Computed values

formula & symmetry & system & expt. & method & remark & volume [Å³ per atom] \\
\hline
BiSeCl & P63mc & - & - & rVV10 & - & 30.2 \\
Cu$_{4}$PtRh & P4/mmm & - & - & r²SCAN+SOC & - & 12.6 \\
Zn2OS & I-42d & -1.2% biaxial strain in the (100) plane & - & MACE-MPA-0 (machine-learned potential) & - & 15.6 \\
In$_{3}$WNb$_{2}$Hf$_{6}$ & Cmmm & - & - & PET-OMat-S (machine-learned potential) & - & 20.8 \\
Bi$_{3}$YO$_{4}$Se$_{2}$ & Amm2 & +0.5% (001) biaxial strain & - & r²SCAN & - & 18.5 \\
Ru3Zn & P-6m2 & - & - & PET-OMat-S (machine-learned potential) & - & 13.9 \\
La$_{2}$SeF$_{2}$Cl$_{2}$ & R$\bar{3}$m & under uniaxial strain of +1.2% in the [1$\bar{1}$00] direction & - & LDA & - & 21.4 \\
BeZn3S4 & I-42m & - & - & r²SCAN & - & 18.1 \\
TlSe-type GaInTe$_{2}$ & - & -1% (110) biaxial strain & - & PET-MAD-S 1.6 (machine-learned potential) & - & 30.4 \\
Pt$_{2}$TiS$_{2}$Se$_{4}$ & P3m1 & at p = 1 GPa & - & rVV10 & - & 21.0 \\
GeBi$_{2}$Te$_{4}$ & R$\bar{3}$m & - & volume 29.61 Å³/atom (diffraction) & rVV10 & - & 33.9 \\
SnCdS$_{2}$ & P4/mmm & - & - & PET-OMAD-S (machine-learned potential) & - & 21.5 \\
Sn$_{3}$InLu$_{2}$O$_{6}$ & C2/m & -1% (010) biaxial strain & - & SevenNet-l3i5 (machine-learned potential) & - & 15.9 \\
NiHfSrAs$_{2}$ & I$\bar{4}$m2 & - & - & PET-OMat-S (machine-learned potential) & - & 21.9 \\
iodine dioxide fluoride (IO$_{2}$F) & Cc & - & - & HSE06+D3(BJ) & doubtful: it relaxed to a cell whose proportions differ from the given one's by over 8% & 15.6 \\
Ga$_{5}$Pd & P$\bar{6}$2m & - & Ga5Pd (I4/mcm): volume 17.33 Å³/atom (diffraction) & LDA & - & 15.9 \\